Simulation summary

According to PET-MAD-S 1.6 (machine-learned potential), tetragonal AgTl2AsTe2 in I-4m2, tetragonal (remark: without LO-TO splitting) has a highest zone-center phonon of 177 cm⁻¹. At the r2SCAN level, LaNaOTe in P4/nmm (remark: without LO-TO splitting) shows a highest zone-center phonon of 426 cm⁻¹. At the PBEsol level, tetragonal LaTi2Zn in P4/mmm, tetragonal (remark: without LO-TO splitting) shows a highest zone-center phonon of 220 cm⁻¹. At the Stillinger-Weber (force field) level, trigonal Cd6Zn2SSe7 in P3m1, trigonal (remark: without LO-TO splitting) shows a highest zone-center phonon of 364 cm⁻¹. At the r2SCAN level, tetragonal Sr2Ir2AlSi in P4mm, tetragonal (remark: without LO-TO splitting) shows a highest zone-center phonon of 356 cm⁻¹. At the r2SCAN level, cubic Sr2AuAs in Fm-3m, cubic (remark: without LO-TO splitting) shows a highest zone-center phonon of 127 cm⁻¹. At the PBEsol level, LuGaAl2O6 in R3m (remark: without LO-TO splitting) shows a highest zone-center phonon of 714 cm⁻¹. At the SevenNet-l3i5 (machine-learned potential) level, Ga3AlNAs3 in P3m1 (remark: without LO-TO splitting) shows a highest zone-center phonon of 458 cm⁻¹. At the BEEF-vdW level, hexagonal Rb2Ga2SiGe in P-6m2, hexagonal ((0001) biaxial strain, ε = +3%) (remark: without LO-TO splitting) shows a highest zone-center phonon of 267 cm⁻¹. According to PBEsol, CoGaS in Pmn21 (on the lattice of IrGaS) (remark: without LO-TO splitting) has a highest zone-center phonon of 356 cm⁻¹. At the r2SCAN level, InGa3N3As in Cm (+3% biaxial strain in the (010) plane, other dimensions held) (remark: without LO-TO splitting) shows a highest zone-center phonon of 559 cm⁻¹. According to HSE06, orthorhombic VB in Pnma, orthorhombic (in the unit cell of MnB) (remark: without LO-TO splitting) has a highest zone-center phonon of 781 cm⁻¹. According to r2SCAN+D3(BJ), rhombohedral Zn5S2Se2Te in R3m, rhombohedral (remark: without LO-TO splitting) has a highest zone-center phonon of 336 cm⁻¹. At the PBEsol level, zinc-blende SiGe in F-43m (+1.5% uniaxial strain along [110]) (remark: without LO-TO splitting) shows a highest zone-center phonon of 406 cm⁻¹. Experiment gives Si0.5Ge0.5 (diamond-type random alloy, Fd-3m) a highest zone-centre phonon of 490 cm⁻¹ (film, 300 K, Raman scattering). According to MACE-MPA-0 (machine-learned potential), InGaB3Sb5 in Cm (remark: without LO-TO splitting) has a highest zone-center phonon of 415 cm⁻¹. At the PBEsol level, tetragonal Nb2VRh in P4/mmm, tetragonal ((001) biaxial strain, ε = +3%) (remark: without LO-TO splitting) shows a highest zone-center phonon of 267 cm⁻¹. At the PBEsol level, Cs2Cu2Cl2IBr in Amm2 (+4.5% uniaxial strain along [001]) (remark: without LO-TO splitting) shows a highest zone-center phonon of 252 cm⁻¹. At the PBEsol level, tetragonal NiZnAs in P4/nmm, tetragonal (remark: without LO-TO splitting) shows a highest zone-center phonon of 255 cm⁻¹. According to r2SCAN+rVV10, trigonal TiMo3Se2Te6 in P3m1, trigonal (under uniaxial strain of -2% in the [1-100] direction) (remark: without LO-TO splitting) has a highest zone-center phonon of 328 cm⁻¹. At the WC level, rhombohedral CuF3 in R-3c, rhombohedral (remark: without LO-TO splitting) shows a highest zone-center phonon of 534 cm⁻¹. At the r2SCAN level, tetragonal Pt2Si ((100) biaxial strain, ε = -2.4%) (remark: without LO-TO splitting) shows a highest zone-center phonon of 364 cm⁻¹. According to r2SCAN, orthorhombic Sn2Si2CGe3 in Amm2, orthorhombic (under uniaxial strain of -3% in the [001] direction) (remark: without LO-TO splitting) has a highest zone-center phonon of 535 cm⁻¹. According to PBEsol, orthorhombic Ti2GaGe3 in Amm2, orthorhombic ((001) biaxial strain, ε = +2.4%) (remark: without LO-TO splitting) has a highest zone-center phonon of 275 cm⁻¹. According to r2SCAN, tetragonal Zn2SnSiAs4 in I-4, tetragonal (remark: without LO-TO splitting) has a highest zone-center phonon of 376 cm⁻¹.